We ran HSE on Bi16SnO19(SO3)7 (space group P1) and found that its volume per atom is 14.9 Å^3/atom.
We ran r²SCAN on Mo4N3 (space group Imm2) and found that its surface energy for the energetically favored orientation and termination is 2.39 J m-2 and its work function Φ for the most stable facet and termination is 4.92 eV.
We ran r2SCAN+rVV10 on the (1 0 0) surface plane of MgPdIn3 (space group P21/c) and found that its surface energy γ is 0.76 J m-2.
When GeBr2F2 (space group C2/c) is calculated with the study of doping limits (r2SCAN+rVV10, against HSE06's band edges), the depth of the n-type pinning level below the bottom of the conduction band is 0.53 eV and the p-type Fermi-level pinning energy above the valence-band maximum is 0.30 eV.
When the (1 0 0) surface plane of Ca3CePt4 (space group I4/mmm) is calculated with r²SCAN (remark: on (100), S next to Ca and Ce, H to Pt), the dissociative chemisorption energy of H2S with fragments on neighbouring sites at the r²SCAN level is -2.07 eV.
When the (121) surface of FeNi4 (space group I4/m) is calculated with r²SCAN, the r2SCAN E_ads(H2O, molecular) is -0.54 eV.
When Sc4C2S (space group R-3m) is calculated with r2SCAN+rVV10, the ρ_calc is 3.43 g/cm³, the energy above the lowest-energy combination of other phases is 7 meV atom⁻¹, the cohesive energy per atom is 6.21 eV atom⁻¹ and the N(E_F) is 0.23 per eV per atom.
When the (1 0 3) surface plane of ScIrCu (space group Imma) is calculated with r²SCAN, the surface energy γ is 1.96 J m-2.
We ran r²SCAN on Sr8Bi11TaO38 (space group P2) and found that its formation energy from the elements is -1.72 eV atom⁻¹.
Experimentally, BaAg2MnV2O8 (P-3) has a volume of 13.95 Å³/atom (diffraction). We ran r2SCAN+rVV10 on BaAg2MnV2O8 (space group P-3) and found that its volume per atom is 13.6 Å^3/atom.
We ran the study of a defect in HSE06 (with r2SCAN+rVV10's lattice and size correction) on Ti substituting for Mg in zinc blende magnesium selenide and found that its E_C − E_D (HSE06) is 1.63 eV and its deepest defect transition level measured from the nearer of the VBM and CBM (HSE06) is 1.63 eV.
When ordered Ta0.5Nb0.5C (space group R-3m) is calculated with r²SCAN, the formation energy from the elements is -0.67 eV atom⁻¹.
We ran r²SCAN on AgZn2GaSe4 (space group I-42m) and found that its shear elastic modulus is 24 GPa and its E is 63 GPa.
When CsHf2(AsO4)3 (space group R-3c) is calculated with r²SCAN, the formation energy from the elements is -2.32 eV atom⁻¹.
We ran r²SCAN on Zr5Sn4 (space group P63/mcm) and found that its volume per atom is 22.3 Å^3/atom.
When La2Mg7 (space group R-3m) is calculated with r2SCAN+rVV10, the elongation ratio of the Wulff shape is 1, the ECS flatness is 1.04, the proportion of the equilibrium particle surface occupied by the dominant facet type is 33 %, the area-averaged γ of the equilibrium crystal shape (ECS) is 0.937 J m-2, the formation energy ΔE_f for a 5 nm crystallite is 0.100 eV atom⁻¹ and the sphericity (Wulff construction) is 0.97.
We ran r2SCAN+rVV10 on Sc10In3Te3 (space group P-62m) and found that its formation energy from the elements is -0.76 eV atom⁻¹.
As measured, CaGeO3 (P-1) has a volume of 14.31 Å³/atom (diffraction). We ran r²SCAN on wollastonite-type calcium metagermanate and found that its volume per atom is 14.5 Å^3/atom.
We ran r²SCAN on Pr2PdZn16 (space group R3m) and found that its volume per atom is 16.0 Å^3/atom.
When the (02-21) surface plane of β-yttrium trialuminide is calculated with r²SCAN, the WF is 3.90 eV.
In experiments on LaRe2Si2 (Imma), the volume is 18.08 Å³/atom (diffraction). We ran r²SCAN on LaRe2Si2 (space group Imma) and found that its volume per atom is 18.5 Å^3/atom.
When the (2 1 0) surface plane of HfTiSb (space group Pnma) is calculated with r²SCAN, the fluorine adsorption energy calculated with the r²SCAN functional is -2.579 eV.
When Ca3Pd2 (space group R-3) is calculated with r2SCAN+rVV10, the net magnetization is 0.00 μB per atom.
When LaCu8Al4 (space group I4/mmm) is calculated with r²SCAN, the formation energy from the elements is -0.25 eV atom⁻¹.
We ran HSE06 with spin-orbit coupling where it matters, over all directions on yttrium orthoaluminate (space group Pnma) and found that its conduction-band effective mass is 1.92 mₑ.
When Ruddlesden–Popper Sr3Ti2O7 (space group I4/mmm) is calculated with r2SCAN for the defects, against the other code's G0W0 band edges, the p-type pinning level above the G0W0 valence band edge is 1.50 eV and the n-type pinning energy below the G0W0 conduction band minimum is -1.14 eV.
We ran r²SCAN on the (10-17) surface plane of Nb7Rh6 (space group R-3m) and found that its surface energy γ is 2.53 J m-2.
When Nd4Zr3TiO14 (space group R-3m) is calculated with HSE (remark: 4f levels left out), the theoretical minimum direct energy gap is 4.90 eV.
We ran r²SCAN on the (1 1 2) surface plane of CuGeAsTe (space group I212121) (remark: on the AsTe side of (112), C next to As, H to As and Cu) and found that its energy barrier for dissociating gaseous CH4 on the surface (r²SCAN) is 1.477 eV, its kinetic barrier to dissociation of surface-bound CH4 with the r2SCAN meta-GGA is 1.53 eV, its r2SCAN TS energy for CH4 dissociation relative to the gas-phase molecule and clean surface is 1.48 eV and its dissociative chemisorption energy of CH4 with fragments on neighbouring sites at the r²SCAN level is -0.11 eV.
We ran r2SCAN+rVV10 on a neutral Cd-site vacancy in Cd4TeSeS2 (space group I-42m) (Cd-rich conditions) and found that its defect formation enthalpy ΔH_f is 3.29 eV.
We ran r2SCAN, against HSE06's band edges on Tc on Mo's site in Ba7Sr5Mo4N16 (space group P21) and found that its donor transition level below the conduction band minimum is 0.74 eV and its deepest defect energy level (above the VBM or below the CBM, whichever is closer) is 0.74 eV.
In the lab, Sr2Si5N8 (Pmn21) shows an optical gap of 4.4 eV (approximate, reflection spectrum). When Sr2Si5N8 (space group Pmn21) is calculated with HSE, the theoretical minimum direct energy gap is 4.54 eV, the ρ_calc is 3.91 g/cm³ and the energy above the lowest-energy combination of other phases is -46 meV atom⁻¹.